Computed values

1. cubic Co₂AlSi (Fm3̄m, no. 225), biaxial ε∥ = -0.8%, (110) plane: HSE06 (remark: without LO-TO splitting) highest optical phonon frequency at Γ 385 cm^-1
2. In2C3 (C2/m): HSE06 ΔHf 0.9 eV atom⁻¹
3. trigonal Hf₂ZrSe₂Te₄ (P3m1, no. 156): r2SCAN+D3(BJ) theoretical band gap 0.0 eV
4. SrCu2O2 (I41/amd): r2SCAN volume per atom 15 A^3/atom
5. rhombohedral ScCa₂BiO₆ (R3, no. 146): PBEsol (remark: without LO-TO splitting) highest optical phonon frequency at Γ 653 cm^-1
6. cubic FeNbF₆ (Fm3̄m, no. 225): PBEsol volume per atom 16 A^3/atom [observed: FeNbF6 (R-3): volume = 14.92 Å³/atom (diffraction)]
7. cubic La₃ScO (Pm3̄m, no. 221): PBEsol isotropic Poisson ratio (VRH) 0.267, speed of sound (longitudinal, polycrystalline) 4.181 km/s, S-wave velocity of the polycrystalline material 2.356 km/s, θD^el 264.6 K
8. orthorhombic MgCd₂ZnSe₄ (Amm2, no. 38): PBEsol (remark: without LO-TO splitting) highest optical phonon frequency at Γ 293 cm^-1
9. rhombohedral Mg₂AsH (R3̄m, no. 166): TM conduction-band effective mass 0.40 m0
10. orthorhombic Ca₂CdO₃ (Immm, no. 71): PBEsol bulk modulus K 123 GPa
11. tetragonal Ba₂GeSiN₄ (I4̄, no. 82): TASK hole effective mass (harmonic mean over directions) 1.006 m0
12. tetragonal Cs₂CdCl₂Br₂ (I4/mmm, no. 139): PBEsol (remark: doubtful) hole effective mass (harmonic mean over directions) 2.545 m0
13. trigonal Tl₃Ga₃S₃Te₂Se (P31m, no. 157): rVV10 lowest optical phonon frequency at Γ (imaginary shown as negative) 35.49 cm^-1
14. orthorhombic Ta₂Nb₂AsN₃ (Pmm2, no. 25), biaxial ε∥ = -1.6%, (001) plane: r2SCAN a 2.936 Å, cell parameter along the b axis 2.983 Å, lattice parameter c 11.09 Å, volumetric mass density 11.36 g/cm^3, mean nearest-neighbour distance 2.277 Å, shortest N–neighbor distance in the first coordination shell 2.239 Å
15. MoSi2-type AlAu₂ (I4/mmm, no. 139): EAM (force field) (remark: without LO-TO splitting) highest optical phonon frequency at Γ 225 cm^-1
16. Al2TeSe4 (I4/m): r2SCAN volume per atom 27 A^3/atom
17. trigonal RuPt (P3̄m1, no. 164): RPA@r2SCAN ΔHf 0.0 eV atom⁻¹
18. tetragonal TaIr₂Ga (I4/mmm, no. 139): MACE-MPA-0 (machine-learned potential) elastic stiffness c44 89.14 GPa, isotropic Poisson ratio (VRH) 0.339, speed of sound (longitudinal, polycrystalline) 4.888 km/s, S-wave velocity of the polycrystalline material 2.411 km/s, θD^el 325.5 K
19. monoclinic AsFCl₂ (Cm, no. 8), P = 1.5 GPa: HSE06+D3(BJ) (remark: without LO-TO splitting) highest optical phonon frequency at Γ 585 cm^-1
20. cubic AgCr₄NiTe₈ (F4̄3m, no. 216): r2SCAN (remark: doubtful: the run may have ended in a false, metastable or unconverged electronic or spin state) lowest optical phonon frequency at Γ (imaginary shown as negative) -165.7 cm^-1
21. monoclinic LaPbSOCl (Pm, no. 6): HSE06 mean nearest-neighbour (NN) distance of oxygen for a coordination number of 4 2.481 Å, mean nearest-neighbour (NN) distance of sulfur for a coordination number of 4 2.825 Å
22. tetragonal CaB₂C₂ (I4/mcm, no. 140): SG4 ΔHf -0.3 eV atom⁻¹
23. Al5P3Sb2 (Imm2): PBEsol ΔHf -0.4 eV atom⁻¹
24. trigonal TiNb₂Si₂C₅ (P3m1, no. 156): r2SCAN+SOC mean density of states in a window of roughly ±0.2 eV centred on EF 0.357 states/eV per atom
25. monoclinic cobalt tribromide (C2/m, no. 12): PBE0 theoretical direct band gap 3.293 eV
26. cubic titanium(III) nitride (F4̄3m, no. 216): r2SCAN speed of sound (longitudinal, polycrystalline) 8.884 km/s, S-wave velocity of the polycrystalline material 4.633 km/s, θD^el 673.3 K [observed: TiN (B1, Fm-3m): Debye temperature = 636 K (calorimetric, computed per mole of metal atoms only, low-temperature specific heat); TiN (Fm-3m): longitudinal speed of sound = 9.4 km/s (Brillouin scattering), transverse speed of sound = 5.72 km/s (Brillouin scattering)]
27. rhombohedral Ti₂CoAl₃ (R3̄m, no. 166), P = 4 GPa: optB88-vdW volume per atom 14 A^3/atom
28. tetragonal Cu₅InF₈ (I4̄, no. 82): PBEsol theoretical band gap 0.0 eV
29. tetragonal MgBeGe₂P₄ (I4̄, no. 82): r2SCAN ΔHf -0.3 eV atom⁻¹
30. hexagonal Hf₂CSb (P6₃/mmc, no. 194): SevenNet-l3i5 (machine-learned potential) (remark: doubtful: it relaxed to a cell whose proportions differ from the given one's by over 8%) ΔHf -0.8 eV atom⁻¹
31. orthorhombic MgHgTeSe (Pmm2, no. 25): r2SCAN volume per atom 31 A^3/atom
32. Sr2HfO4 (Pbam): PBEsol ΔHf -3.2 eV atom⁻¹